{"compound": "monoclinic V4Ba2Te3O18", "space_group": "C2/c, #15", "system": "on the r2SCAN structure", "method": "DD-r2SCANH with spin-orbit coupling", "calculated min. direct gap [eV]": 5.20}
{"compound": "cubic MnTlCl3", "method": "HSE06", "calculated min. direct gap [eV]": 5.20}
{"compound": "Ba(IO3)2·H2O", "space_group": "C2/c", "method": "LAK", "calculated min. direct gap [eV]": 4.44}
{"compound": "wolframite-type WMgO4", "space_group": "P2/c, #13", "system": "on the r2SCAN structure", "method": "HISS", "calculated min. direct gap [eV]": 5.74, "lab value": "band gap 4.06 eV (wolframite, direct, optical absorption)"}
{"compound": "In4Te3", "space_group": "Pnnm", "method": "vdW-DF2", "calculated min. direct gap [eV]": 0.06, "lab value": "band gap 0.48 eV"}
{"compound": "BaNiF4", "space_group": "Cmc21", "method": "PBE0", "calculated min. direct gap [eV]": 7.04}
{"compound": "marcasite-type RuP2", "space_group": "Pnnm, #58", "system": "on the r2SCAN structure", "method": "G₀W₀@r2SCAN", "calculated min. direct gap [eV]": 1.39}
{"compound": "monoclinic SnCdNa2S4", "space_group": "C2, #5", "method": "PBEsol", "calculated min. direct gap [eV]": 1.89}
{"compound": "Pb2O3", "space_group": "P21/c", "method": "r2SCAN0", "calculated min. direct gap [eV]": 3.25}
{"compound": "monoclinic KSi2P3", "space_group": "C2/c, #15", "system": "on the r2SCAN structure", "method": "r2SCANh", "calculated min. direct gap [eV]": 1.83}
{"compound": "orthorhombic InI", "space_group": "Cmcm, #63", "system": "on the r2SCAN+rVV10 structure", "method": "G₀W₀@r2SCAN", "calculated min. direct gap [eV]": 2.07}
{"compound": "rhombohedral B6P", "space_group": "R-3m, #166", "method": "r2SCANh", "calculated min. direct gap [eV]": 3.37}
{"compound": "KGaSnSe4", "space_group": "I222", "method": "r2SCANh", "calculated min. direct gap [eV]": 2.75, "lab value": "KGaSnSe4 (γ, cubic, Pa-3): band gap 2.1 eV"}
{"compound": "Ag2In2GeSe6", "space_group": "Cc", "system": "on the r2SCAN+rVV10 structure", "method": "CAM-B3LYP", "calculated min. direct gap [eV]": 3.88, "lab value": "band gap 1.62 eV (100 K, optical absorption edge)"}
{"compound": "hexagonal Ba4Ge3S9Cl2", "space_group": "P6_3, #173", "system": "on the r2SCAN+rVV10 structure", "method": "r2SCAN0", "calculated min. direct gap [eV]": 4.78, "lab value": "band gap 2.91 eV (hexagonal)"}
{"compound": "rhombohedral BaLiB9O15", "space_group": "R-3c, #167", "system": "on the r2SCAN structure", "method": "G₀W₀@PBE", "calculated min. direct gap [eV]": 8.76}